First-principles data

rigid-ion Morse (force field) gives cubic O3SrTi (space group Pm-3m) an energy relative to the P4mm structure of 0.00 meV/atom.
r²SCAN+rVV10 gives MoPtTe4 (space group P2/m) a formation energy of -0.16 eV per atom.
GGA-PBEsol gives InNaTe2 (space group I4/mcm) a theoretical band gap of 0.53 eV.
GGA-PBEsol gives IrCoGeSi (space group P21) (+1% uniaxial strain along [001]) an energy relative to the unstrained cell of 0.333 meV/atom and a uniaxial stress, positive in tension of 0.867 GPa.
PET-OMat-S (machine-learned potential) gives N8V7W (space group P-3m1) a formation energy of -1.01 eV per atom.
WC gives tetragonal O3PbTi (remark: doubtful: it includes the strain energy of another functional's geometry) an energy relative to the R3m structure of -4.86 meV/atom.
r²SCAN gives GeSi9 (space group Cm) a hole mass (harmonic mean over directions) of 0.211 m_e.
SevenNet-l3i5 (machine-learned potential) gives AlAs2Ga3Sb2 (space group P-4m2) a bulk modulus of 52 GPa.
MACE-MPA-0 (machine-learned potential) predicts that CaSrTa2O6 (space group P4/mmm) has an elastic constant C44 of 32.48 GPa, a Poisson's ratio (Hill average) of 0.353, a longitudinal speed of sound in a polycrystal of 6.049 km/s, a transverse speed of sound in a polycrystal of 2.881 km/s and an elastic Debye temperature of 408.4 K.
HSE03 predicts that As2B4NP (space group Pmm2) has a theoretical band gap of 0.00 eV.
PET-OMat-S (machine-learned potential) predicts that ZrO2 (space group Pca21) (+1% biaxial strain in the (100) plane) has an energy relative to the unstrained cell of 3.000 meV/atom and a mean in-plane stress, positive in tension of 4.106 GPa.
r²SCAN predicts that a sheet of YGe2SbS5 has a theoretical smallest direct gap of 0.993 eV.
GGA-PBE predicts that MgO7Si2Sn (space group C2) (+2.25% shear strain between [001] and [010]) has a mean distance to the nearest neighbour of 1.715 Å, a shortest distance from O to its first shell of neighbours of 1.620 Å and a longest distance from O to its first shell of neighbours of 1.658 Å.
Stillinger-Weber (force field) predicts that a sheet of MoSeTe (-2.4% biaxial strain in its plane) has an energy relative to the unstrained cell of 15.15 meV/atom and a mean in-plane stress, positive in tension of -3.109 N/m.
GGA-PBE gives Ba2O6SnTi (space group P4/mmm) (+3% uniaxial strain along [110]) a mean electron effective mass of 0.71 electron masses.
LDA (VWN) predicts that AlCuNi (space group Imm2) has a density of states within about 0.2 eV of the Fermi level of 0.475 states/eV per atom and a mean Fermi velocity of 6.228 10⁵ m/s.
GFN1-xTB (tight binding) gives Ge5Si4Ta (space group I-4m2) a density of states within about 0.2 eV of the Fermi level of 0.699 states/eV per atom, a shear modulus (Hill average) of 16.37 GPa, a Young's modulus (Hill average) of 45.91 GPa, an elastic constant C11 of 109.6 GPa, an elastic constant C12 of 47.95 GPa and an elastic constant C13 of 69.10 GPa.
PET-OMAD-S+D3(BJ) (machine-learned potential) gives S4Se2Sn3 (space group Cm) (-2.25% biaxial strain in the (001) plane, other dimensions held) an energy relative to the unstrained cell of 11.95 meV/atom and a mean in-plane stress, positive in tension of -4.078 GPa.
LDA gives Mo2Rh (space group Fm-3m) (remark: doubtful: it includes the strain energy of another functional's geometry) a formation energy of 0.86 eV per atom.
GGA-PBE gives Fe2MgY2 (space group P4/mbm) a largest spin moment on one atom of 2.060 μB.
GGA-PBE predicts that Ba3HfZr2O9 (space group Cmmm) has a density of 6.732 g/cm³, a mean distance to the nearest neighbour of 2.281 Å, a lattice constant a of 5.974 Å, a lattice constant b of 17.92 Å, a lattice constant c of 4.224 Å and a mean distance from the Zr site to its 6 nearest neighbours of 2.117 Å.
GGA-PBE gives CdSSeZn (space group P3m1) (+3.38% shear strain between [0001] and [11-20]) a mean distance to the nearest neighbour of 2.484 Å, a shortest distance from Se to its first shell of neighbours of 2.477 Å and a longest distance from Se to its first shell of neighbours of 2.624 Å.
Experiment gives GeSe (Pnma) a bulk modulus of 37.9 GPa. r²SCAN predicts that rock-salt GeSe (space group Fm-3m) has a bulk modulus of 64 GPa.
GGA-PBE predicts that PbSn4Te5 (space group I4/mmm) (+1% uniaxial strain along [100]) has an energy relative to the unstrained cell of 0.527 meV/atom and a uniaxial stress, positive in tension of 0.498 GPa.
GGA-PBE gives AlC2Ga2 (space group I4/mmm) a density of states within about 0.2 eV of the Fermi level of 0.338 states/eV per atom.
AM05 predicts that Al2As3In3P2 (space group R3m) has a theoretical smallest direct gap of 0.577 eV.
PBE+U gives Li3V3NiO8 (space group C2) a net magnetic moment of 0.40 μB per atom.
GGA-PBE gives AlInN10Sc8 (space group P-1) a lattice constant a of 5.499 Å, a lattice constant b of 6.379 Å, a lattice constant c of 7.134 Å, a density of 4.669 g/cm³ and a mean distance to the nearest neighbour of 2.202 Å.
r²SCAN predicts that a sheet of HfSTe (+0.5% biaxial strain in its plane) has a mean in-plane stress, positive in tension of 0.406 N/m.
Measurements on Si0.5Ge0.5 (alloy, amorphous) find an optical gap of 1.45 eV (film, hydrogenated a-Si,Ge:H, about 50 at.% Ge, glow discharge, Tauc plot). GGA-PBEsol gives GeSi (space group P6_3mc) (-4.5% biaxial strain in the (0001) plane, other dimensions held) a theoretical band gap of 0.00 eV.
PET-OMAD-S (machine-learned potential) gives Ta3W2 (space group Fmmm) (remark: without LO-TO splitting) a highest zone-center phonon frequency of 187 cm⁻¹.
rev-vdW-DF2 predicts that Cl4Sn (space group P2/c) has a theoretical smallest direct gap of 2.199 eV.